DFT results

LDA predicts that Zn$_3$SeTe$_2$ (I$\bar{4}$m2) has a hole effective mass (harmonic mean over directions) of 0.203 m_0, a G$_{Hill}$ of 24.64 GPa, an E$_{VRH}$ of 65.69 GPa, an elastic constant C$_{11}$ of 105.7 GPa and an elastic constant C$_{12}$ of 37.46 GPa. vdW-DF2 predicts that MgCdZn$_2$S$_4$ (I$\bar{4}$2m) has a hole effective mass (harmonic mean over directions) of 0.420 m_0 and a highest Γ-point phonon frequency of the simulation cell of 346.9 1/cm. r2SCAN gives Sr$_2$BN$_2$Cl (R$\bar{3}$m) a cell volume per atom of 21 A^3/atom. As measured, Sr2BN2Cl (Pnma) has a volume of 19.73 Å³/atom (diffraction). HSE06 gives SrCu$_3$S$_2$O$_2$ (Amm2) (remark: doubtful: it relaxed to a cell whose proportions differ from the given one's by over 8%) a ΔE$_f$ of -0.7 eV/atom. EAM (force field) predicts that omega-Nb (P6/mmm) (+3% uniaxial deformation along [1$\bar{1}$00]) (remark: without LO-TO splitting) has a highest-frequency Γ mode without LO–TO splitting of 142 1/cm. optB88-vdW gives HfTiSe2Te2 (P2/m) a cell volume per atom of 27 A^3/atom. TASK gives GaAl$_5$P$_6$ (C222) a calculated VBM–CBM gap of 2.5 eV. HSE06 gives MgTiN$_2$ (R$\bar{3}$m) (biaxially strained by +3% in the (0001) plane, cell otherwise fixed) a calculated VBM–CBM gap of 1.5 eV. PBEsol gives CdB$_2$ZrS$_3$O$_3$ (P1) (remark: doubtful) a hole effective mass (harmonic mean over directions) of 1.926 m_0. PBEsol predicts that TlHGeF$_6$ (P1) has an electron effective mass of 0.82 m_0. HSE06 predicts that K$_2$BaMgP$_2$ (P$\bar{4}$m2) has a cell volume per atom of 33 A^3/atom. WC predicts that ScCdPd$_4$ (F$\bar{4}$3m) has an average DOS within approximately ±0.2 eV of the Fermi level of 0.418 states/eV per atom. r2SCAN predicts that MgVCl$_6$ (R$\bar{3}$) (lattice parameters set to MgCrCl$_6$ values) (remark: without LO-TO splitting) has a highest-frequency Γ mode without LO–TO splitting of 341 1/cm. rSCAN gives RbSrBi (P4/nmm) a ΔE$_f$ of -0.8 eV/atom. HSE06 predicts that Li$_2$ScBS$_4$ (I$\bar{4}$) has a calculated E$_g$ (direct) of 3.862 eV. HSE06 predicts that Al$_4$N$_3$P (P3m1) has a ΔE$_f$ of -1.0 eV/atom. HSE06 predicts that Pt$_2$GeSi (Cm) has an average DOS within approximately ±0.2 eV of the Fermi level of 0.267 states/eV per atom. PET-OMAD-S+D3(BJ) (machine-learned potential) predicts that YHBrI (P6$_3$mc) (+1% uniaxial deformation along [0001]) has a cell volume per atom of 22 A^3/atom. PET-MAD-S 1.6 (machine-learned potential) gives Ca$_2$PtIn (P4/mmm) an elastic constant C$_{44}$ of 39.16 GPa, a Poisson's ratio (Hill) of 0.294, a longitudinal acoustic velocity (polycrystalline average) of 3.494 km/s, a polycrystalline shear wave velocity of 1.888 km/s and a Debye temperature Θ$_D$ from the average sound velocity of 216.7 K. PBEsol predicts that NaLi$_2$Se$_8$S (Imm2) has an average DOS within approximately ±0.4 eV of the Fermi level of 0.258 states/eV per atom and a highest Γ-point phonon frequency of the simulation cell of 360.5 1/cm. r2SCAN predicts that Na$_2$AuCoO$_4$ (Cm) (biaxially strained by +1.5% in the (100) plane, cell otherwise fixed) has a net spin moment of 0.0 μB per atom. HSE06 gives VAu$_3$ (P4/nmm) an average DOS within approximately ±0.2 eV of the Fermi level of 0.440 states/eV per atom. PBEsol gives CaIn$_4$Zn$_2$ (I4/mmm) a cell volume per atom of 23 A^3/atom. r2SCAN+rVV10 predicts that In$_5$NAs$_4$ (Imm2) has an average DOS within approximately ±0.4 eV of the Fermi level of 0.042 states/eV per atom.